r²SCAN gives NiGaSn (space group F-43m) a lattice constant a of 5.913 Å, a density of 7.940 g/cm³ and a mean distance to the nearest neighbour of 2.560 Å.
r²SCAN gives RaSrPd2O6 (space group P3m1) a lattice constant a of 5.715 Å, a lattice constant c of 5.331 Å, a density of 6.855 g/cm³ and a mean distance to the nearest neighbour of 2.141 Å.
GGA-PBEsol predicts that rhombohedral bismuth (space group R-3m) has a lattice constant a of 4.528 Å, a lattice constant c of 11.63 Å, a density of 10.08 g/cm³ and a mean distance to the nearest neighbour of 3.080 Å. When Bi (R-3m) is measured, a = 4.546, c = 11.862 Å (trigonal) and the density is 9.8 g/cm³ (native bismuth).
r²SCAN gives Ru2Pt3 (space group R-3m) (+1.6% biaxial strain in the (0001) plane) a lattice constant a of 2.768 Å, a lattice constant c of 33.66 Å, a density of 17.56 g/cm³, a mean distance to the nearest neighbour of 2.693 Å, a shortest distance from Pt to its first shell of neighbours of 2.758 Å and a longest distance from Pt to its first shell of neighbours of 2.836 Å.
r²SCAN predicts that V4Mo3W (space group Fmmm) has a lattice constant a of 6.154 Å, a lattice constant b of 8.466 Å, a lattice constant c of 8.874 Å, a density of 9.703 g/cm³ and a mean distance to the nearest neighbour of 2.617 Å.
GGA-PBEsol gives zinc silicon nitride (space group R-3m) (external pressure of 2 GPa) a lattice constant a of 2.814 Å, a lattice constant c of 14.86 Å, a density of 5.940 g/cm³, a mean distance to the nearest neighbour of 1.982 Å, a shortest distance from N to its first shell of neighbours of 1.912 Å and a longest distance from N to its first shell of neighbours of 1.912 Å.
r2SCAN+rVV10 predicts that ordered Hf₀.₂Ti₀.₈S₂ (space group C2/m) (under biaxial strain of +0.8% in the (001) plane) has a lattice constant a of 21.49 Å, a lattice constant b of 3.491 Å, a lattice constant c of 8.272 Å, a density of 3.793 g/cm³, a mean distance to the nearest neighbour of 2.426 Å and a shortest distance from S to its first shell of neighbours of 2.400 Å.
r²SCAN gives MgIn2SnO6 (space group R3) (+0.5% uniaxial strain along [1-100]) a lattice constant a of 5.400 Å, a lattice constant c of 14.28 Å, a density of 6.497 g/cm³, a mean distance to the nearest neighbour of 2.066 Å, a shortest distance from O to its first shell of neighbours of 2.042 Å and a longest distance from O to its first shell of neighbours of 2.279 Å.
GGA-PBEsol predicts that iron(II,III) oxide (space group Fd-3m) (external pressure of 5 GPa) has a lattice constant a of 7.992 Å, a density of 6.025 g/cm³ and a mean distance to the nearest neighbour of 1.894 Å. In experiments on Fe3O4 (magnetite (spinel), Fd-3m) at ambient pressure, a = 8.397 Å. In experiments on Fe3O4 (magnetite, Fd-3m) at ambient pressure, the density is 5.2 g/cm³ (synthetic).
r²SCAN gives Mn₂Co₃Al (space group Cmmm) a lattice constant a of 3.993 Å, a lattice constant b of 11.99 Å, a lattice constant c of 2.855 Å, a density of 7.619 g/cm³, a mean distance to the nearest neighbour of 2.447 Å and a shortest distance from Al to its first shell of neighbours of 2.454 Å.
GGA-PBEsol gives KTlCu₄Nb₂S₈ (space group Pm) a lattice constant a of 5.458 Å, a lattice constant b of 7.308 Å, a lattice constant c of 9.376 Å, a density of 4.338 g/cm³, a mean distance to the nearest neighbour of 2.403 Å and a β of the conventional cell of 105.8 °.
r²SCAN gives zincblende gallium nitride (external pressure of 3 GPa) a lattice constant a of 4.484 Å, a density of 6.168 g/cm³, a mean distance to the nearest neighbour of 1.942 Å, a shortest distance from N to its first shell of neighbours of 1.942 Å, a longest distance from N to its first shell of neighbours of 1.942 Å and a change in volume of -1.474 %. Measurements on GaN (cubic, F-43m) at ambient pressure find a = 4.5 Å. Measurements on GaN (zincblende, F-43m) at ambient pressure find a density of 6.095 g/cm³.
HSE gives InFeB2O6 (space group R-3) (+1% uniaxial strain along [11-20]) (remark: not the ground state) a lattice constant a of 4.729 Å, a lattice constant c of 14.99 Å, a density of 4.914 g/cm³, a mean distance to the nearest neighbour of 1.519 Å, a shortest distance from B to its first shell of neighbours of 1.374 Å and a longest distance from B to its first shell of neighbours of 1.376 Å.
HSE gives LiLu₂RuO₆ (space group P2₁/c) a lattice constant a of 5.195 Å, a lattice constant b of 5.571 Å, a lattice constant c of 9.073 Å, a density of 8.402 g/cm³, a mean distance to the nearest neighbour of 1.999 Å and a β of the conventional cell of 123.5 °.
HSE predicts that wolframite-type gallium tantalate (under biaxial strain of -1.2% in the (001) plane) has a lattice constant a of 4.541 Å, a lattice constant b of 5.505 Å, a lattice constant c of 5.012 Å, a density of 8.341 g/cm³, a mean distance to the nearest neighbour of 1.917 Å and a shortest distance from Ta to its first shell of neighbours of 1.891 Å. In the lab, GaTaO4 (P2/c) shows a = 4.593, b = 5.569, c = 4.965 Å (298 K, synchrotron powder XRD, on the paper's own axes).
r²SCAN gives TiRu₂RhAl₂ (space group P2/m) a lattice constant a of 4.272 Å, a lattice constant b of 3.039 Å, a lattice constant c of 6.656 Å, a density of 8.256 g/cm³, a mean distance to the nearest neighbour of 2.589 Å and a mean distance from Ti to its 8 nearest neighbours of 2.603 Å.